First-principles data

DFT (PBE) gives a 2D sheet of Bi3SbTe6 an ionization potential (IP) of 5.28 eV.

DFT (r2SCAN) gives ordered PbSe0.5Te0.5 (space group R-3m, #166) (at a pressure of 0.5 GPa) a calculated smallest valence-to-conduction band gap at the same k-point of 0.693 eV. In the lab, PbSe0.5Te0.5 (alloy, Fm-3m) at ambient pressure shows a band gap of 0.3 eV (300 K, optical gap).

DFT (PBE) predicts that GdCuAs2 (space group P4/nmm) (remark: doubtful) has a spin polarization near the Fermi level of -0.05 %.

optB88-vdW predicts that pseudobrookite MgTi2O5 (biaxial ε_∥ = +2%, (100) plane) (remark: doubtful) has an average electron effective mass of 1.85 mₑ.

DFT (PBE) predicts that T′-phase Nd2CuO4 (+1.8% [100]/[001] shear strain) has an average nearest-neighbor distance ⟨d_NN⟩ of 2.173 Å, a minimum first-shell coordination distance d_min of O of 1.976 Å and a longest center-to-vertex distance in the O coordination polyhedron of 2.337 Å.

HSE06@PBE predicts that In2B3N5 (space group Fmm2) (at 1 GPa) has a calculated band-gap energy of 2.91 eV.

PBE+U predicts that Bi2Ni2Ga2O9 (space group Pbam) has an E_f of -1.61 eV/atom.

DFT (PBEsol) gives Al4PAs2Sb (space group Pm, #6) (-2.25% biaxial (010) strain at constant perpendicular cell length) a ΔE vs. the undeformed cell of 13.19 meV atom⁻¹ and a direction-averaged in-plane stress σ_ip (positive for tension) of -4.059 GPa.

DFT-LDA gives TiGeSi2O8 (space group P3m1, #156) (at a pressure of 10 GPa) a hole effective mass m_h* harmonically averaged over directions of 1.721 mₑ.

LAK gives CrF2 (space group P21/c, #14) a net magnetization of 1.33 μ_B/atom.

hybrid DFT (HSE06) gives alpha-cristobalite SiO2 (space group P41212, #92) (biaxial ε_∥ = +1%, (110) plane) a calculated smallest valence-to-conduction band gap at the same k-point of 7.582 eV. Measurements on unstrained SiO2 (P42/mnm) find an optical gap of 8.75 eV (single crystal, 290 K, optical absorption threshold).

HSE03 gives K3PS2Se2 (space group Fmm2, #42) a calculated smallest valence-to-conduction band gap at the same k-point of 2.971 eV.